| crystal | symmetry | case | functional | remark | result | lab value |
|---|---|---|---|---|---|---|
| tetragonal MgAg₂GeO₄ | I4̄, #82 | (100) surface plane, 7.5 Å thick film | r2SCAN meta-GGA | - | calculated smallest direct gap 1.170 eV | - |
| InSnSb | P63mc | (11-20) surface, 4.2 Å film | DFT-LDA | doubtful | density of states within about 0.2 eV of the Fermi level 0.444 states/eV per atom | - |
| triclinic Ni₂Cu₁₃ | P1̄, #2 | - | SOGGA | doubtful: it includes the strain energy of another functional's geometry | formation energy 0.0 eV per atom | - |
| SrS2 | C2/c | neutral S vacancy, 24-atom cell | ωB97X | - | calculated widest gap near the Fermi level 7.450 eV; calculated gap between filled and empty levels 7.450 eV | SrS2 (C2/c): band gap = 2.47 eV (nanostructure, diffuse reflectance) |